Computed values

| Crystal | Space group | System | experiment | Method | Remark | Result |
|---|---|---|---|---|---|---|
| tetragonal ScPb2TaO6 | I4/m | - | - | DFT-LDA | - | CBM effective mass 0.29 mₑ |
| monoclinic SrCaPtCuAl4 | C2 | ordered, space group C2 | - | r²SCAN | - | ΔHf -0.6 eV/atom |
| Ti2GaN MAX phase | - | +2.25% strain applied along the [0001] axis | - | GGA-PBEsol | - | density of electronic states g(E) within roughly 0.2 eV on either side of the Fermi level 0.406 states/eV per atom; energy relative to the unstrained structure 4.743 meV atom⁻¹; axial stress under uniaxial loading (tensile positive) 5.408 GPa |
| orthorhombic TiTaNi5Pt | Pmm2 | - | - | GGA-PBEsol | - | volume per atom 12 Å3/atom |
| AgPS | Pnma | - | - | rSCAN | doubtful: it includes the strain energy of another functional's geometry | ΔHf -0.2 eV/atom |
| orthorhombic VNb2TaSi4 | Pmmm | at a pressure of 12 GPa | - | GGA-PBEsol | - | volume per atom 14 Å3/atom |
| orthorhombic zinc telluride | Pnma | at a pressure of 2 GPa | - | r²SCAN | - | maximum first-shell bond length around tellurium 2.591 Å; volumetric strain -10.50 % |
| Zr5Zn | P4/mmm | - | - | MACE-MPA-0 (machine-learned potential) | - | bulk modulus B 91 GPa |
| Sc4AgNi2Hg | R-3m | - | - | PET-OMat-S (machine-learned potential) | - | C44 22.66 GPa; VRH Poisson's ratio 0.375; polycrystalline longitudinal sound velocity 4.246 km s⁻¹; vt (polycrystal) 1.899 km s⁻¹; elastic Debye temperature θD 241.1 K |
| CS2 | Pa-3 | - | - | r²SCAN+D3(BJ) | - | volume per atom 26 Å3/atom |
| CaMg2Hf9N3 | P-3m1 | - | - | SCAN | doubtful: it includes the strain energy of another functional's geometry | ΔHf -0.6 eV/atom |
| trigonal Co2AlSi2 | P-3m1 | -2% equibiaxial strain in (0001) | - | r²SCAN | - | volume per atom 12 Å3/atom |
| Fe2WCSn | P4/mmm | on the lattice of Fe2CrCSn | - | PET-OMat-S (machine-learned potential) | - | bulk modulus B 277 GPa |
| orthorhombic Cs2K4I5Br | Amm2 | shear strain of +3.6% between the [001] and [010] directions | - | r²SCAN | - | calculated band gap 4.4 eV |
| trigonal MgZn5Se2Te4 | P3m1 | +2.4% equibiaxial strain in (0001) | - | HSE | - | εzz (z normal to the (0001) plane) -1.353 % |
| tetragonal Ta2V2Cr7WMo4 | I-42m | - | - | SevenNet-l3i5 (machine-learned potential) | - | volume per atom 14 Å3/atom |
| IrCo2AgAl4 | R-3m | - | - | MACE-MPA-0 (machine-learned potential) | - | Hill shear modulus 57.80 GPa; E_VRH 155.0 GPa; C11 263.8 GPa; C12 122.5 GPa; C13 102.3 GPa; C33 282.2 GPa |
| rhombohedral platinum | R-3m | - | Pt (Fm-3m): volume 15.09 Å³/atom (diffraction) | vdW-DF-cx | - | volume per atom 15 Å3/atom |
| In7P4As3 | R3m | R3m order with 29% unlike pairs | - | r²SCAN | - | hole effective mass (harmonic mean over directions) 0.117 mₑ |
| cubic Mn2RuSn | F-43m | parallel spin configuration | - | WC | - | density of electronic states g(E) within roughly 0.4 eV on either side of the Fermi level 1.072 states/eV per atom; spin polarisation in the vicinity of the Fermi level -22.24 %; largest atomic spin magnetic moment 3.437 Bohr magnetons |
| FeMn2TiO6 | R3 | - | - | PET-OMat-S (machine-learned potential) | - | lowest optical phonon frequency at Γ (imaginary shown as negative) 150.6 cm^-1 |
| rhombohedral Nb2AuAl3 | R-3m | - | - | MACE-MPA-0 (machine-learned potential) | - | bulk modulus B 161 GPa |
| tetragonal carbon ditelluride | P42/mnm | - | - | PBEsol+D3(BJ) | - | volume per atom 28 Å3/atom |
| monoclinic Mo4Ru6CoNi | Cm | +0.75% strain applied along the [001] axis | - | r²SCAN | - | maximum first-shell bond length around ruthenium 2.744 Å; mean transverse strain ε_trans -0.237 % |